Calculated properties

* Zr2TiSSe5 [Cm], at 4 GPa: r2SCAN meta-GGA (remark: doubtful) density of states within about 0.2 eV of the Fermi energy 0.076 states/eV per atom
* Nb2MnFe [P4/mmm], on the lattice of V2MnFe: DFT-LDA density of states within about 0.2 eV of the Fermi energy 0.874 states/eV per atom, average Fermi velocity 3.120 10⁵ m/s, largest single-site spin moment (m_max) 0.000 Bohr magnetons
* Pt3Pd [Cmmm], +0.5% axial strain in the [100] direction: DFT (PBEsol) density of states within about 0.2 eV of the Fermi energy 1.823 states/eV per atom, E(ε) − E(0) 0.190 meV per atom, uniaxial stress σ (positive in tension) 0.854 GPa
* PtPdSi [I-4m2]: r2SCAN meta-GGA density of states within about 0.2 eV of the Fermi energy 0.405 states/eV per atom, average Fermi velocity 7.310 10⁵ m/s
* FeMnGe [P63/mmc]: PW91 density of states within about 0.2 eV of the Fermi energy 0.762 states/eV per atom, spin polarization P close to the Fermi level -23.67 %, largest single-site spin moment (m_max) 2.323 Bohr magnetons
* ordered Mg0.75Zn0.25Se [Pm-3m]: DFT (PBEsol) (remark: doubtful) density of states within about 0.2 eV of the Fermi energy 0.036 states/eV per atom
* VMoN2 [P63/mmc], +1.6% (0001) biaxial strain: DFT (PBEsol) density of states within about 0.2 eV of the Fermi energy 0.320 states/eV per atom, E(ε) − E(0) 10.80 meV per atom, mean in-plane stress σ∥ (positive = tensile) 11.32 GPa
* Bi2TiAlO6 [Fm-3m], at 9 GPa: DFT (PBEsol) (remark: doubtful) density of states within about 0.2 eV of the Fermi energy 0.318 states/eV per atom
* Ag2NiGeO4 [Pmm2], -2% biaxial strain in the (001) plane: vdW-DF2 density of states within about 0.2 eV of the Fermi energy 0.246 states/eV per atom, spin polarization P close to the Fermi level 55.08 %, largest single-site spin moment (m_max) 0.763 Bohr magnetons
* HfFe2 [Fd-3m], ferromagnetic configuration: DFT (PBEsol) density of states within about 0.2 eV of the Fermi energy 0.813 states/eV per atom, spin polarization P close to the Fermi level -5.14 %, largest single-site spin moment (m_max) 1.723 Bohr magnetons
* ordered W0.25Mo0.75 [Cmmm]: DFT (PBE) density of states within about 0.2 eV of the Fermi energy 0.600 states/eV per atom, average Fermi velocity 7.229 10⁵ m/s
* MgTiH3 [Cmcm]: DFT (PBEsol) density of states within about 0.2 eV of the Fermi energy 0.335 states/eV per atom
* TaWSe4 [P-6m2], in the TaWS4 lattice: SCAN density of states within about 0.2 eV of the Fermi energy 0.442 states/eV per atom
* Sr2TiRuO6 [I4/m], -0.8% (001) biaxial strain: AM05 density of states within about 0.2 eV of the Fermi energy 0.341 states/eV per atom, spin polarization P close to the Fermi level -28.00 %, largest single-site spin moment (m_max) 1.269 Bohr magnetons
* MnNi2Au [Pmm2]: LDA (VWN) density of states within about 0.2 eV of the Fermi energy 0.987 states/eV per atom, average Fermi velocity 2.332 10⁵ m/s, spin polarization P close to the Fermi level -42.78 %, largest single-site spin moment (m_max) 3.394 Bohr magnetons
* hcp Co [P63/mmc]: DFT (PBEsol) density of states within about 0.2 eV of the Fermi energy 0.852 states/eV per atom, spin polarization P close to the Fermi level -62.02 %, largest single-site spin moment (m_max) 1.552 Bohr magnetons [experimental value: ordered moment = 1.71 μB (powder, for Co)]
* HfWO4 [P4/mmm], +0.75% axial strain in the [001] direction: DFT (PBEsol) density of states within about 0.2 eV of the Fermi energy 0.732 states/eV per atom, E(ε) − E(0) 0.892 meV per atom, uniaxial stress σ (positive in tension) 3.715 GPa
* PtCu [Cmmm], in the NiCu lattice: DFT (PBE) density of states within about 0.2 eV of the Fermi energy 0.334 states/eV per atom, average Fermi velocity 9.010 10⁵ m/s
* Ni2Ge [P63/mmc]: r2SCAN meta-GGA density of states within about 0.2 eV of the Fermi energy 0.573 states/eV per atom
* CdI2-type PtSe2, -4.5% (0001) biaxial strain: DFT-LDA density of states within about 0.2 eV of the Fermi energy 0.252 states/eV per atom
* TiTaMo4 [P2/m], -0.75% (001) biaxial strain: r2SCAN meta-GGA density of states within about 0.2 eV of the Fermi energy 0.786 states/eV per atom, E(ε) − E(0) 1.977 meV per atom, mean in-plane stress σ∥ (positive = tensile) -2.441 GPa
* FeI2, 2D form, in-plane strain: +1%, biaxial: DFT (PBEsol) (remark: not the ground state) density of states within about 0.2 eV of the Fermi energy 1.046 states/eV per atom, spin polarization P close to the Fermi level -99.18 %, largest single-site spin moment (m_max) 3.283 Bohr magnetons, E(ε) − E(0) 1.056 meV per atom, average in-plane stress σ2D (+ tensile, − compressive) 0.455 N/m
* HfZrSnSe6 [P3m1], in the HfZrSnS6 lattice: PBE+D3(BJ) density of states within about 0.2 eV of the Fermi energy 0.137 states/eV per atom
* WVN2 [P3m1]: r2SCAN meta-GGA density of states within about 0.2 eV of the Fermi energy 0.626 states/eV per atom, average Fermi velocity 2.560 10⁵ m/s
* ordered W0.5Mo0.5N [P-6m2], -1% (0001) biaxial strain: BLYP density of states within about 0.2 eV of the Fermi energy 0.611 states/eV per atom, average Fermi velocity 5.707 10⁵ m/s, E(ε) − E(0) 4.069 meV per atom, mean in-plane stress σ∥ (positive = tensile) -5.853 GPa
* AlTiGeN [P-6m2], at 1.5 GPa: DFT-LDA (remark: doubtful) density of states within about 0.2 eV of the Fermi energy 0.307 states/eV per atom
* ZrV2IrSi4 [Pm], on the lattice of ZrTa2IrSi4: DFT-LDA density of states within about 0.2 eV of the Fermi energy 0.720 states/eV per atom
* NaAgSc2Te4 [P4/mmm]: AM05 density of states within about 0.2 eV of the Fermi energy 0.265 states/eV per atom
* MnPtAgGe [F-43m]: DFT-LDA density of states within about 0.2 eV of the Fermi energy 0.390 states/eV per atom, average Fermi velocity 5.241 10⁵ m/s, spin polarization P close to the Fermi level -1.20 %, largest single-site spin moment (m_max) 3.620 Bohr magnetons
* ordered TiS1.5Te0.5 [P3m1], in the Mo2S3Te lattice: DFT (PBE) density of states within about 0.2 eV of the Fermi energy 0.685 states/eV per atom, spin polarization P close to the Fermi level 31.22 %, largest single-site spin moment (m_max) 0.424 Bohr magnetons
* La2RuCuSb4 [P-4m2], -0.5% biaxial strain in the (100) plane: DFT (PBEsol) density of states within about 0.2 eV of the Fermi energy 0.730 states/eV per atom, largest single-site spin moment (m_max) 0.000 Bohr magnetons
* TiBiAl2O6 [R3], on the lattice of TiBiFe2O6: DFT (PBE) density of states within about 0.2 eV of the Fermi energy 0.556 states/eV per atom, spin polarization P close to the Fermi level 99.98 %, largest single-site spin moment (m_max) 0.751 Bohr magnetons